DFT results

Q: What does PBE+D3(BJ) give for VHfS4 (P-3m1, trigonal)?
A: The a-axis lattice constant is 3.440 angstrom and the c is 11.16 angstrom.

Q: What does r2SCAN+D3(BJ) give for a neutral vacant Al site in AlPSe4 (C2, monoclinic) (36-atom simulation cell)?
A: The average outward relaxation of the first-neighbor shell around the defect is -0.616 angstrom and the maximum host-atom displacement Δr_max is 2.036 angstrom.

Task: estimate the PBEsol result for CoSe (P6_3/mmc, hexagonal).
Answer: enthalpy of formation -0.21 eV/atom
In experiments on it, the formation enthalpy is -14.6 kcal/mol (298 K).

Q: What does r2SCAN give for the (11-20) face of LiSbO3 (R-3, rhombohedral) (thickness t = 7.8 Å)?
A: The E_vac − E_CBM is 4.89 eV.

Q: What does LDA give for the (0 0 1) face of α-MoSi2 (I4/mmm, tetragonal) (thickness t = 7.8 Å) (remark: doubtful: it includes the strain energy of another functional's geometry)?
A: The surface energy σ is 2.67 J m-2.

Q: What does PBEsol give for the (001) surface of Fe (Fm-3m) (13.6 Å film) (remark: doubtful)?
A: The surface energy σ is 3.82 J m-2.
When Fe (phase not stated) is measured, the mean surface energy is 2.1 J/m² (generally measured just below melting point).

Q: What does r2SCAN give for the (1 1 0) face of LiNaSiH6 (F-43m, cubic) (thickness t = 7.5 Å)?
A: The slab thickness between the outermost nuclei is 7.205 angstrom and the shortest nearest-neighbor distance is 1.533 angstrom.

Task: estimate the LDA result for the (11-20) face of AuPt (P-6m2, hexagonal) (thickness t = 9.7 Å) (remark: doubtful).
Answer: density of electronic states g(E) within roughly 0.2 eV on either side of the Fermi level 0.622 states/eV per atom

Task: estimate the HSE06@PBE result for the (0 0 1) face of alpha-cristobalite SiO2 (P4_12_12, tetragonal) (thickness t = 8.6 Å).
Answer: computed minimum direct band gap 5.662 eV
As measured, bulk SiO2 (P42/mnm) has an optical gap of 8.75 eV (single crystal, 290 K, optical absorption threshold).

Task: estimate the PBE+D3 result for Al3SrLiP4 (P-43m, cubic).
Answer: enthalpy of formation -0.65 eV/atom

Q: What does PBE give for a P substitutional on Si (site 1 of 8) in ordered Ge0.2Si0.8 (Cm, monoclinic) (1 of 24 replaced)?
A: The substitutional energy is 0.37 eV.

Task: estimate the AM05 result for CuPt-ordered Ga0.5Al0.5As (remark: doubtful: it includes the strain energy of another functional's geometry).
Answer: enthalpy of formation -0.36 eV/atom